When WS2 (R-3m, No. 166) is calculated with rev-vdW-DF2, the density of states within about 0.2 eV of the Fermi level is 0.347 states/eV per atom and the mean Fermi velocity is 4.542 10⁵ m/s.
In the lab, YAlO3 (Pnma) shows a static permittivity of 16 (300 K, at 10 GHz). When YAlO3 (R32, No. 155) is calculated with PBEsol, the static dielectric constant is 18.0.
As measured, GaN (hexagonal (C6v)) at ambient pressure has a band gap of 3.5 eV (single crystal, direct). We ran LDA on GaN (P63/mmc, No. 194) (external pressure of 10 GPa) and found that its calculated band gap is 2.16 eV.
When c-BN is calculated with PBE, the mean electron effective mass is 0.39 m_e.
When PrTiO2S (P4/mmm, No. 123) is calculated with PBE (remark: not the ground state), the density of states within about 0.2 eV of the Fermi level is 1.077 states/eV per atom, the spin polarisation near the Fermi level is 73.64 % and the largest spin moment on one atom is 2.194 μB.
As measured, CsCl (Fm-3m) has a volume of 43.24 Å³/atom (diffraction). When rock-salt CsCl (Fm-3m) is calculated with PBE, the volume is 44.3 Å³/atom.
When Pb2ZrTiO6 (Pmm2) is calculated with PBE+U (remark: doubtful), the hole mass (harmonic mean over directions) is 0.581 m_e.
When PbMgFeH6 (F-43m, No. 216) (external pressure of 8 GPa) is calculated with PBE, the hole mass (harmonic mean over directions) is 1.361 m_e.
In the lab, MnPtSb (F-43m) shows a volume of 19.86 Å³/atom (diffraction). When C1b MnPtSb is calculated with MACE-MPA-0 (machine-learned potential), the volume is 20.4 Å³/atom.
When AlB3N2P2 (R3m) (at 9 GPa) is calculated with PBE, the hole mass (harmonic mean over directions) is 0.408 m_e.
We ran PBEsol on HfNbSi2 (Immm, No. 71) and found that its lowest optical phonon at the zone centre (negative if imaginary) is 64.81 cm⁻¹.
When RhCuAl3 (P-3m1, No. 164) is calculated with revPBE, the calculated band gap is 0.00 eV.
When Sr3MgNb2O9 (P-3m1, No. 164) (cell parameters taken from Ba3MgNb2O9) is calculated with HSE06@PBE, the calculated band gap is 4.61 eV.
We ran PET-MAD-S 1.6 (machine-learned potential) on GaAlN2 (R3m) (+3% biaxial strain in the (11-20) plane, other dimensions held) and found that its lowest optical phonon at the zone centre (negative if imaginary) is 187.7 cm⁻¹.
When SrCaTi2O6 (Pmm2, No. 25) is calculated with MACE-MPA-0 (machine-learned potential), the formation energy is -3.27 eV/atom.
When TaNbCN (R3m, No. 160) is calculated with PBEsol, the density of states within about 0.4 eV of the Fermi level is 0.311 states/eV per atom and the energy relative to the R-3m order with 25% unlike pairs is -5.668 meV/atom.
When NbPt3 (Pm-3m, No. 221) is calculated with PBEsol, the density of states within about 0.2 eV of the Fermi level is 1.341 states/eV per atom, the mean Fermi velocity is 2.550 10⁵ m/s, the shear modulus (Hill average) is 89.98 GPa, the Young's modulus (Hill average) is 243.9 GPa, the elastic constant C11 is 385.8 GPa and the elastic constant C12 is 228.7 GPa.
When Mn2ZrTiO6 (R3) is calculated with HSE06 (remark: not the ground state), the net magnetic moment is 1.00 μB/atom.
We ran PBE+D3 on Mg5ZnO6 (P31m, No. 157) (shear strain of +2.25% between the [11-20] and [0001] directions) and found that its calculated band gap is 2.93 eV.
When Nb2CrFeCo8 (P63mc, No. 186) is calculated with PBE, the volume is 12.3 Å³/atom.
When CoNi4Si10 (R-3m, No. 166) (+2% strain applied along the [0001] axis) is calculated with PBEsol, the lattice constant a is 3.774 Å, the lattice constant c is 47.38 Å, the density is 4.897 g/cm³, the mean distance to the nearest neighbour is 2.312 Å, the shortest distance from Si to its first shell of neighbours is 2.288 Å and the longest distance from Si to its first shell of neighbours is 2.664 Å.
We ran r²SCAN on GaAl2As3 (P3m1, No. 156) (+1% (0001) biaxial strain) and found that its volume is 23.2 Å³/atom.
As measured, Rb3Bi (Fm-3m) has a density of 4.27 g/cm³ (cubic, X-ray density) and a = 8.98 Å (BiF3 type, phase stable above 503 K). We ran PBEsol on cubic Rb3Bi and found that its density is 4.364 g/cm³, its mean distance to the nearest neighbour is 3.860 Å, its lattice constant a is 8.914 Å and its mean distance from the Rb site to its 8 nearest neighbours is 3.860 Å.
Experimentally, InGaO3 (β-Ga2O3 type, C2/m) has a band gap of 3.3 eV (approximate). We ran LDA on InGaO3 (Cm) and found that its calculated smallest direct gap is 1.299 eV.
We ran PBEsol on NiIr (R-3m, No. 166) and found that its density is 16.73 g/cm³, its mean distance to the nearest neighbour is 2.561 Å, its lattice constant a is 2.644 Å, its lattice constant c is 12.34 Å and its mean distance from the Ir site to its 12 nearest neighbours is 2.603 Å.
When Al4PAs2Sb (R3m, No. 160) is calculated with MACE-MPA-0 (machine-learned potential), the formation energy is -0.40 eV/atom.
When Al3InAs4 (P-43m, No. 215) (cell parameters taken from InGa3As4) is calculated with PET-MAD-S 1.6 (machine-learned potential) (remark: without LO-TO splitting), the highest zone-center phonon frequency is 361 cm-1.
When Hf3ZrO8 (P-4m2, No. 115) (+3% (110) biaxial strain, out-of-plane dimension fixed) is calculated with PBEsol (remark: doubtful), the hole mass (harmonic mean over directions) is 1.549 m_e.
When Rh2Sn (Pnma, No. 62) (-1% strain applied along the [010] axis) is calculated with PET-OMat-S (machine-learned potential), the energy relative to the unstrained cell is 0.662 meV/atom and the uniaxial stress, positive in tension is -1.342 GPa.
When ScCu2InO4 (C2/m, No. 12) is calculated with PBE+U, the volume is 13.7 Å³/atom.
When InCu3O2 (R-3m, No. 166) (external pressure of 7.5 GPa) is calculated with PET-OMAD-S (machine-learned potential), the lowest optical phonon at the zone centre (negative if imaginary) is 75.61 cm⁻¹.
We ran PBE on BaCaHf2O6 (P4/mmm, No. 123) and found that its calculated smallest direct gap is 3.910 eV.